| compound | symmetry | system | measured | method | remark | result |
|---|---|---|---|---|---|---|
| Y2C3 | I-43d | +0.75% biaxial strain in the (001) plane | - | DFT-LDA | - | mean density of states in a window of roughly ±0.4 eV centred on EF 0.353 states/eV per atom |
| NbWMoSi6 | Fmm2 | - | - | r2SCAN meta-GGA | - | lattice parameter a 4.568 Å; cell length b 7.926 Å; unit-cell edge length c 13.70 Å; theoretical density 7.245 g/cm3; nearest-neighbor distance averaged over all atoms 2.618 Å; d_min(Nb–first shell) 2.636 Å |
| B3NAsSb | P3m1 | - | - | PET-MAD-S 1.6 (machine-learned potential) | - | minimum optical phonon frequency ω_min at the Γ point (imaginary modes negative) -139.5 cm⁻¹ |
| TaCrN2 | Pmm2 | at the lattice parameters of TaWN2 | - | DFT (PBE) | - | magnetic moment 0.21 μ_B/atom |
| Sr3TiMoO7 | I4mm | (100) in-plane biaxial strain of +1% | - | DFT (PBEsol) | - | mean density of states in a window of roughly ±0.4 eV centred on EF 0.229 states/eV per atom |
| LuTaO4 | I-4m2 | - | - | DFT-LDA | doubtful | average electron effective mass 0.47 m0 |
| rock-salt zirconium nitride | Fm-3m | - | bulk modulus = 248 GPa | CHGNet 0.3.0 (machine-learned potential) | - | K0 220 GPa |
| cubic barium zirconate | - | -2% uniaxial deformation along [111] | unstrained BaZrO3 (cubic perovskite, Pm-3m): band gap = 4.76 eV (UV-visible transmittance) | HSE06@PBE | - | calculated band-gap energy 4.90 eV |
| YGa3InN5 | Imm2 | - | - | DFT (PBE) | - | calculated minimum vertical band gap 0.854 eV |
| cubic perovskite cesium lead chloride | - | - | - | HSE06@PBE | - | calculated band-gap energy 2.48 eV |
| Sr3P4 | Fdd2 | - | - | DFT (PBEsol) | - | enthalpy of formation -1.00 eV/atom |
| La2ZnTi3O10 | I-4m2 | (110) in-plane biaxial strain of +0.8% | - | PET-OMAD-S (machine-learned potential) | - | atomic volume 12.3 A^3/atom |
| Zr4Al3C6 | P63/mmc | +2.4% shear strain between [0001] and [11-20] | - | MACE-MPA-0 (machine-learned potential) | - | E(ε) − E(0) 3.330 meV/atom; τ 3.575 GPa |
| cubic perovskite barium titanate | - | (001) in-plane biaxial strain of -1.2% | unstrained BaTiO3 (cubic, Pm-3m): density = 6.017 g/cm³ (above 393 K) | DFT (PBE) | - | theoretical density 5.992 g/cm3; nearest-neighbor distance averaged over all atoms 2.166 Å; d_min(O–first shell) 1.992 Å; distance from O to its farthest first-shell neighbor 2.035 Å; ε⊥ (normal to the (001) plane) 0.910 % |
| GaAlN2 | P3m1 | - | - | r2SCAN meta-GGA | - | calculated band-gap energy 3.38 eV |
| Ti3Hf2Zr3Si8 | Pmm2 | - | - | DFT (PBE) | - | enthalpy of formation -0.50 eV/atom |
| MgZnO2 | P3m1 | P3m1 order with 33% unlike pairs | MgZnO2 (alloy, P63mc): band gap = 4.5 eV (film) | DFT (PBE) | - | calculated band-gap energy 1.60 eV |
| HfZrTi2Si4 | Pmmm | - | - | r2SCAN meta-GGA | doubtful: it includes the strain energy of another functional's geometry | enthalpy of formation -0.48 eV/atom |
| hcp Mg | P63/mmc | -0.8% biaxial strain in the (11-20) plane | unstrained Mg (hcp, P63/mmc): highest zone-centre phonon = 7.23 THz (290 K, Γ3+ mode, from force-constant fit to measured phonon data) | EAM (force field) | without LO-TO splitting | highest phonon wavenumber at q = 0 (without LO–TO splitting) 333 cm⁻¹ |
| Mo3ReS8 | P-6m2 | - | - | GFN1-xTB (tight binding) | doubtful: it relaxed to a cell whose proportions differ from the given one's by over 8% | minimum optical phonon frequency ω_min at the Γ point (imaginary modes negative) 11.40 cm⁻¹ |
| Au3Cu3Sn2 | P-6m2 | (0001) in-plane biaxial strain of +2% | - | r2SCAN meta-GGA | - | lattice parameter a 6.246 Å; unit-cell edge length c 4.094 Å; theoretical density 12.23 g/cm3; nearest-neighbor distance averaged over all atoms 2.713 Å; d_min(Cu–first shell) 2.695 Å; distance from Cu to its farthest first-shell neighbor 3.171 Å |
| Ge3Si5 | P3m1 | - | - | DFT (PBE) | - | lattice parameter a 3.926 Å; unit-cell edge length c 12.98 Å; theoretical density 3.435 g/cm3; nearest-neighbor distance averaged over all atoms 2.405 Å |
| Sn2S3Se | P3m1 | at 1 gigapascals | - | PBE+D3(BJ) | - | volume change -3.111 % |
| Hg6SeSTe4 | C222 | - | - | Stillinger-Weber (force field) | - | minimum optical phonon frequency ω_min at the Γ point (imaginary modes negative) 45.76 cm⁻¹ |
| Cd4S3Te | Amm2 | (010) in-plane biaxial strain of +1% | - | DFT (PBE) | - | atomic volume 28.8 A^3/atom |
| TeGeO4 | Cmmm | - | - | DFT (PBEsol) | - | atomic volume 11.9 A^3/atom |
| Sn4SSeTe2 | - | nanosheet, at the lattice parameters of Ge4SSeTe2 | - | rev-vdW-DF2 | - | calculated band-gap energy 0.00 eV |
| Na3LiS4 | P-6m2 | -1% uniaxial deformation along [0001] | - | DFT (PBE) | - | E(ε) − E(0) 0.417 meV/atom; uniaxial normal stress (compression negative) -0.486 GPa |
| W3VGeSi7 | Imm2 | - | - | SevenNet-0 (machine-learned potential) | - | minimum optical phonon frequency ω_min at the Γ point (imaginary modes negative) 75.15 cm⁻¹ |
| wurtzite aluminum phosphide | - | - | - | SevenNet-0 (machine-learned potential) | - | atomic volume 20.8 A^3/atom |
| C2Si | P3m1 | (0001) in-plane biaxial strain of -2.4% | - | Tersoff (force field) | without LO-TO splitting | highest phonon wavenumber at q = 0 (without LO–TO splitting) 1369 cm⁻¹ |
| cubic strontium stannate | - | - | - | DFT (PBEsol) | doubtful | orientationally averaged effective hole mass (harmonic average) 1.011 m0 |